Computed values

Crystal & Space group & System & measured & Functional & Remark & Result \\
\hline
rock-salt CdO & - & - & - & vdW-DF & - & density of states within about 0.4 eV of the Fermi energy 0.386 states/eV per atom \\
NaTlSe2 & R3m & on the lattice of NaInSe2 & - & r2SCAN meta-GGA & - & calculated min. direct gap 0.522 eV \\
FePt2Cd & P4/mmm & - & - & HSE06 hybrid DFT & - & wavenumber of the lowest-lying optical phonon at the Brillouin zone centre (negative if imaginary) 73.47 cm-1 \\
TiNbMo3Al & Amm2 & - & - & HSE12s & - & density of states within about 0.2 eV of the Fermi energy 0.696 states/eV per atom \\
Ni2AuIn & P4/mmm & on the lattice of Pd2AuIn & - & r2SCAN meta-GGA & - & net spin moment 0.00 μB/atom \\
ordered Sn0.6Si0.4 & Imm2 & -1% uniaxial strain along [010] & - & SevenNet-l3i5 (machine-learned potential) & - & wavenumber of the lowest-lying optical phonon at the Brillouin zone centre (negative if imaginary) 34.33 cm-1 \\
Ruddlesden-Popper K3Zn2F7 & - & +1.6% biaxial strain in the (100) plane & - & PET-MAD-S 1.6 (machine-learned potential) & - & E(ε) − E(0) 2.636 meV per atom; ⟨σ_∥⟩ (tension positive) 1.789 GPa \\
Cd6S2TeSe3 & Cm & - & - & Stillinger-Weber (force field) & - & arithmetic mean of the Voigt and Reuss shear moduli 31.13 GPa; Young's modulus (Voigt–Reuss–Hill average) 78.25 GPa; highest Gamma-point phonon wavenumber of the calculated cell 355.3 cm-1; mixing energy relative to Cd3STe2 and Cd3SSe2 in the P3m1 structure 6.041 meV per atom; Poisson's ratio (Hill) 0.257; longitudinal wave velocity of the polycrystalline aggregate 4.153 km/s \\
cotunnite HfO2 & Pnma & -2.4% biaxial strain in the (001) plane & unstrained HfO2 (monoclinic, P21/c): highest zone-centre phonon = 774 cm⁻¹ (highest Raman-active mode, Raman spectroscopy) & DFT (PBEsol) & without LO-TO splitting & maximum zone-center phonon frequency (no LO-TO splitting) 705 cm-1 \\
CdBeZn2S4 & P3m1 & - & - & HSE06 hybrid DFT & - & calculated min. direct gap 2.935 eV \\
Li2PbBr4 & C2/m & - & - & rev-vdW-DF2 & - & effective mass of electrons 0.40 m₀ \\
InTaO4 & Cmmm & - & InTaO4 (P2/c): highest zone-centre phonon = 829 cm⁻¹ (powder, Raman scattering) & PET-OMAD-S (machine-learned potential) & without LO-TO splitting & maximum zone-center phonon frequency (no LO-TO splitting) 785 cm-1 \\